Calculated properties

formula, space group, case, method, remark, result, measured
MoS2, -, two-dimensional structure, DFT (LDA), -, electron affinity 4.28 eV, -
Mg3ZnO4, "R-3m, #166", -, DFT (PBEsol), -, heat of formation -2.42 eV/atom, -
Ba3MgSn4O12, "Pmm2, #25", -, MACE-MPA-0 (machine-learned potential), -, lowest zone-centre optic mode frequency (negative when imaginary) -76.36 cm^-1, -
CsCl-type BeNi, -, under biaxial strain of +1.6% in the (001) plane, DFT (PBE), -, electronic DOS in a window of about ±0.2 eV centered on the Fermi energy 0.460 states/eV per atom; average band velocity magnitude at E_F 4.788 10⁵ m/s; E_strained − E_unstrained 2.556 meV per atom; mean in-plane stress σ_∥ (positive = tensile) 3.447 GPa, -
B2 TiCo, "Pm-3m, #221", -, DFT (PBE), doubtful, lattice parameter a 2.969 Å; D_calc 6.776 g cm⁻³; average nearest-neighbor distance 2.571 Å, "a = 2.991 Å (bcc, X-ray diffraction)"
CdZnO2, "P3m1, #156", under biaxial strain of -1% in the (0001) plane, PET-OMat-S (machine-learned potential), -, atomic volume 14.5 Å³/atom, -
BaPbTi2O6, "Pmm2, #25", "uniaxial [001] strain of +2%, laterally clamped", DFT (PBEsol), -, average nearest-neighbor distance 2.032 Å; shortest Pb–neighbor distance in the first coordination shell 2.495 Å; maximum first-shell Pb–neighbour separation r_max 2.818 Å, -
AgPt7, "Fm-3m, #225", -, GFN1-xTB (tight binding), -, lowest zone-centre optic mode frequency (negative when imaginary) 80.77 cm^-1, -
GeSi4C5, "R3m, #160", -, DFT (PBE), -, atomic volume 10.8 Å³/atom, -
trigonal Te, P3121, +1.5% biaxial strain in the (11-20) plane, r²SCAN+D3(BJ), -, lowest zone-centre optic mode frequency (negative when imaginary) 84.20 cm^-1, -
rutile PtO2, "P42/mnm, #136", -, DFT (PBEsol), -, heat of formation -0.56 eV/atom, PtO2 (phase not stated): formation enthalpy -134 kJ/mol (298 K)
In4AlP4As, "Imm2, #44", -, DFT (LDA), -, v_L (polycrystal) 5.028 km/s; aggregate shear-wave velocity V_S 2.732 km/s; Debye temperature derived from elastic moduli 313.2 K, -
BiAlO3, "R3m, #160", under biaxial strain of -1.5% in the (0001) plane, DFT (r2SCAN), -, theoretical energy band gap 3.16 eV, -
TeMoO6, "P4/mbm, #127", -, CHGNet 0.3.0 (machine-learned potential), -, atomic volume 13.7 Å³/atom, -
HfCoAs, "Pnma, #62", -, DFT (PBE), -, heat of formation -0.81 eV/atom, -
AgInTe2, "R3m, #160", -, DFT (PBEsol), -, atomic volume 32.9 Å³/atom, AgInTe2 (I-42d): volume 33.02 Å³/atom (diffraction)